SiSn (#44)
functional: PET-OMAD-S (machine-learned potential)
softest optical mode frequency at q = 0 (negative if unstable): 62.13 1/cm

NiCoIrAl3 (#99)
functional: DFT (r2SCAN)
N(E) within ~0.2 eV of E_F: 0.296 states/eV per atom
spin polarization P close to the Fermi level: 20.08 %
maximum site-projected spin moment: 0.853 μB

Y2Mn2O3S3 (#115)
functional: DFT (PBEsol)
net spin moment: 0.71 μB per atom

Cd2ZnSeTe2 (#156), +0.75% biaxial strain parallel to (0001)
functional: HSE06@PBE
theoretical direct gap E_g,dir: 1.158 eV

Li2Ge5 (P4/mbm)
functional: PET-OMAD-S (machine-learned potential)
modulus of rigidity (Hill average): 29.01 GPa
Hill Young's modulus E_H: 74.70 GPa
elastic stiffness c11: 89.80 GPa
elastic stiffness c12: 61.76 GPa
elastic stiffness c13: 26.20 GPa
elastic stiffness c33: 120.0 GPa

molybdenum ditelluride (MoTe2), nanosheet, under an in-plane biaxial strain of +6%
functional: DFT (PBE)
theoretical bandgap: 0.00 eV

MoCo2Al (Fm-3m), +1.5% uniaxial strain along [001]
functional: DFT (LDA)
theoretical bandgap: 0.00 eV

CrMn2Si (#225)
functional: DFT (PBEsol)
density: 7.443 g/cc
average nearest-neighbor distance: 2.396 Å
lattice parameter a: 5.534 Å
⟨d_NN⟩ (Cr site, 8-fold coordination): 2.396 Å

In3Ga2AlSb6 (#8)
functional: PET-OMAD-S (machine-learned potential)
modulus of rigidity (Hill average): 21.47 GPa
Hill Young's modulus E_H: 55.55 GPa

Rb2Se3 (#36), ε_[010] = -2.25%, uniaxial
functional: DFT (PBEsol)
theoretical direct gap E_g,dir: 0.791 eV

GeSSe, nanosheet, in the SnSSe lattice
functional: hybrid DFT (HSE06)
theoretical bandgap: 1.15 eV

LiBiCrO4 (#95)
functional: PBE+U
lattice parameter a: 6.497 Å
c-axis lattice parameter: 8.693 Å

Sr2TiSnO6 (#87)
functional: HSE03
remark: doubtful: the step to a band edge, which was taken from another method's bands, may not hold here
theoretical bandgap: 4.18 eV

NaCrSe2 (#166), +3% biaxial strain parallel to (0001)
functional: DFT (LDA)
atomic volume: 20.0 Å³/atom
lab value: unstrained NaCrSe2 (R-3m): volume 20.34 Å³/atom (4 K, diffraction)

InGa6N2Sb5 (#160)
functional: SevenNet-l3i5 (machine-learned potential)
formation energy: 0.12 eV/atom

Mg3CdZn2O6 (#156), ε_[11-20] = +1%, uniaxial
functional: DFT (PBE)
theoretical bandgap: 0.59 eV